{"formula": "Nb4B2SnTe", "sg": "P-6m2", "case": "+2.4% uniaxial strain along [11-20]", "xc": "r²SCAN+SOC", "volume [Å³ per atom]": 16.9}
{"formula": "ZrTaN2 (zirconium tantalum nitride)", "sg": "P-3m1", "xc": "r²SCAN", "volume [Å³ per atom]": 11.6}
{"formula": "LiNbO3-type GeO3Zn", "case": "ε_[11-20] = +2%, uniaxial", "xc": "GGA-PBEsol", "volume [Å³ per atom]": 9.6}
{"formula": "S2Se4Ti3", "sg": "P3m1", "xc": "r²SCAN+D3(BJ)", "volume [Å³ per atom]": 20.9}
{"formula": "Pt3Zn2Al", "sg": "Cmmm", "xc": "r²SCAN", "volume [Å³ per atom]": 14.3}
{"formula": "ordered NaMg0.5Zn0.5Sb0.25As0.75", "sg": "Fmm2", "xc": "AM05", "volume [Å³ per atom]": 22.9}
{"formula": "Cd5Cu", "sg": "P-3m1", "xc": "r²SCAN+SOC", "volume [Å³ per atom]": 19.7}
{"formula": "Ga2Se2Te", "sg": "I41md", "case": "ε_[001] = +1%, uniaxial", "xc": "GGA-PBEsol", "volume [Å³ per atom]": 28.4, "experiment": "unstrained Ga2Se2Te (I41md): volume = 28.26 Å³/atom (diffraction)"}
{"formula": "GaInSSe2", "sg": "Cc", "xc": "GGA-PBEsol", "volume [Å³ per atom]": 25.5}
{"formula": "Mn2FeGa", "sg": "P4/mmm", "xc": "HSE06", "remark": "doubtful: it relaxed to a cell whose proportions differ from the given one's by over 8%", "volume [Å³ per atom]": 15.1}
{"formula": "As2B3N", "sg": "Cmc21", "xc": "PET-OMAD-S (machine-learned potential)", "volume [Å³ per atom]": 10.6}
{"formula": "BiIn2LaS2Te2", "sg": "P2/m", "xc": "GGA-PBEsol", "volume [Å³ per atom]": 31.0}
{"formula": "antifluorite Li2Te", "xc": "optPBE-vdW", "volume [Å³ per atom]": 23.2, "experiment": "volume = 22.93 Å³/atom (diffraction)"}
{"formula": "Cs2PdH4 (cesium palladium hydride)", "sg": "I4/mmm", "xc": "HSE06", "volume [Å³ per atom]": 25.2}
{"formula": "SrRhGe3", "sg": "I4mm", "xc": "r²SCAN", "volume [Å³ per atom]": 20.1}
{"formula": "CLaN2O2Y", "sg": "P3m1", "xc": "r²SCAN", "volume [Å³ per atom]": 15.3}
{"formula": "ordered Ge0.25Si0.75", "sg": "R-3", "case": "ε_[0001] = +1%, uniaxial", "xc": "GGA-PBEsol", "volume [Å³ per atom]": 18.7}
{"formula": "ordered HgCuAs0.75P0.25", "sg": "I4mm", "xc": "HSE06", "volume [Å³ per atom]": 18.2}
{"formula": "Sc3MgIn2 intermetallic", "sg": "P4/mmm", "xc": "HSE06", "volume [Å³ per atom]": 22.4}
{"formula": "ordered LiSn0.5Ge0.5Te2", "sg": "Fmm2", "xc": "PET-OMat-S (machine-learned potential)", "volume [Å³ per atom]": 32.0}
{"formula": "Cu3Sn intermetallic", "sg": "P63/mmc", "case": "+1.5% (11-20) biaxial strain", "xc": "LDA", "volume [Å³ per atom]": 13.7, "experiment": "unstrained Cu3Sn (Cmcm): volume = 14.27 Å³/atom (293 K, diffraction)"}
{"formula": "Bi2Ga5PSb2", "sg": "R3m", "xc": "GGA-PBEsol", "volume [Å³ per atom]": 28.0}
{"formula": "NaMg4Sb3 (sodium magnesium antimonide)", "sg": "P4/mmm", "case": "under 2 GPa pressure", "xc": "HISS+SOC", "volume [Å³ per atom]": 27.6}
{"formula": "Ba2BiTaO6 (barium bismuth tantalum oxide)", "sg": "C2/m", "case": "ε_[001] = +2%, uniaxial", "xc": "r²SCAN", "volume [Å³ per atom]": 15.9}
{"formula": "AgSSeY", "sg": "R-3m", "xc": "GGA-PBEsol", "volume [Å³ per atom]": 22.3}
{"formula": "Fr2AgAsCl6", "sg": "Fm-3m", "case": "+2.4% biaxial strain in the (001) plane", "xc": "r²SCAN", "volume [Å³ per atom]": 29.7}
{"formula": "Ag3Sn4 intermetallic", "sg": "R-3m", "xc": "GGA-PBEsol", "volume [Å³ per atom]": 23.5}
{"formula": "C3Ca3Se", "sg": "P-6m2", "xc": "GGA-PBEsol", "volume [Å³ per atom]": 18.5}
{"formula": "Zr2In intermetallic", "sg": "I4/mmm", "xc": "r²SCAN", "volume [Å³ per atom]": 22.7}
{"formula": "ClGeH3", "sg": "Cmc21", "xc": "HSE06+D3", "volume [Å³ per atom]": 17.0}
{"formula": "TiO2", "sg": "Pmmn", "xc": "GGA-PBEsol", "volume [Å³ per atom]": 11.5, "experiment": "TiO2 (P42/mnm): volume = 10.41 Å³/atom (diffraction)"}
{"formula": "AsB3N2", "sg": "I-4m2", "case": "ε_[110] = +2.25%, uniaxial", "xc": "GGA-PBEsol", "volume [Å³ per atom]": 8.2}